Computed values

DFT-PBEsol gives MnLiKO2 in C2/m (FM spin arrangement) an E_f of -1.45 eV/atom. rev-vdW-DF2 predicts that ReTe2Cl12 in P-1 (+1.2% [001] uniaxial strain) has an atomic volume of 26.9 Å3/atom. In the lab, unstrained ReTe2Cl12 (R-3) shows a volume of 28.20 Å³/atom (diffraction). DFT-r2SCAN gives Ca3Mn2FeO9 in P3m1 a density of states within about 0.4 eV of the Fermi energy of 0.172 states/eV per atom, a spin polarisation near the Fermi level of 67.64 % and a maximum local spin moment of 3.206 μB. r2SCAN+D3(BJ) predicts that Mg3LuTi2N3O3 in C2/m has an atomic volume of 10.1 Å3/atom. MVS gives La2CoAg in P4/mmm (remark: doubtful) an avg. Fermi velocity vF of 3.722 10⁵ m/s. BEEF-vdW predicts that Pd2SmLiP2 in P-3m1 (lattice parameters set to LiSmCu2P2 values) has a total magnetic moment per atom of 0.93 μB/atom. rMS-RPBEl predicts that V7Rh in I4/mmm has an atomic volume of 13.3 Å3/atom. DD-r2SCANH predicts that C6H4ClNO2 in P1 (at 4 GPa) has a theoretical Eg (direct) of 5.403 eV. DFT-r2SCAN predicts that InYOTe2 in P4/nmm has an E_f of -1.79 eV/atom. MACE-MPA-0 (machine-learned potential) gives NbSe2 in Pa-3 (remark: doubtful: it includes the strain energy of another functional's geometry) an E_f of -0.40 eV/atom. DFT-HSE06 gives chalcopyrite copper indium ditelluride a theoretical Eg (direct) of 1.030 eV. Measurements on it find a band gap of 0.95 eV. HSE06+D3(BJ) gives C10H4F3NO2S in P21/c (at 6 gigapascals) a theoretical energy band gap of 3.63 eV. DFT-r2SCAN predicts that Ca2CoPt3 in R-3m (remark: not the ground state) has an E_f of -0.83 eV/atom. DFT (LDA) gives AlGaIn2Se4 in I-4 a theoretical energy band gap of 1.38 eV. DFT-HSE06 predicts that RuAl2 in I4/mmm (remark: doubtful: it includes the strain energy of another functional's geometry) has an E_f of -0.88 eV/atom. PET-MAD-S 1.6 (machine-learned potential) predicts that SrCa4Te5 in R-3m has an atomic volume of 33.5 Å3/atom. DFT-PBE predicts that Sn2PbCo3Ca3 in Imm2 has an atomic volume of 21.6 Å3/atom. r2SCAN+rVV10 gives Hf2TaWS8 in P3m1 a ρ of 6.623 g/cm3, an average nearest-neighbor distance ⟨dNN⟩ of 2.490 Å, an a-axis length of 3.473 Å, a unit cell dimension c of 23.48 Å and an average of the 6 shortest interatomic distances from the W site of 2.456 Å. DFT-PBEsol predicts that RhMgCa2O6 in R-3 ((0001) plane strained biaxially by -3.6%) (remark: not the ground state) has a density of states within about 0.2 eV of the Fermi energy of 0.674 states/eV per atom and a maximum local spin moment of 0.001 μB. DFT-r2SCAN gives Ni2RuAgC in P4/mmm an elastic modulus C33 of 497.2 GPa, an elastic modulus C44 of 66.03 GPa, an isotropic Poisson ratio (VRH) of 0.329, a longitudinal wave speed cL in a polycrystal of 5.931 km s⁻¹, a vt (polycrystal) of 2.991 km s⁻¹ and a Debye temperature (elastic) of 438.8 K. DFT-PBEsol gives Ti2FeCo2 in Immm (-1% uniaxial strain along [001]) a density of states within about 0.2 eV of the Fermi energy of 1.208 states/eV per atom, a spin polarisation near the Fermi level of -18.93 %, a maximum local spin moment of 1.418 μB, a strain energy of 0.561 meV atom⁻¹ and a σ_uniaxial (tensile > 0) of -1.422 GPa. DFT-HSE06 gives Pt6Cu2Zn in Fmmm a density of states within about 0.2 eV of the Fermi energy of 0.499 states/eV per atom. PET-OMAD-S (machine-learned potential) predicts that Al2In6Ba in P4/mmm has an E_f of -0.10 eV/atom. optB88-vdW predicts that W3Se4 in P63/m (remark: doubtful: it includes the strain energy of another functional's geometry) has an E_f of -0.08 eV/atom.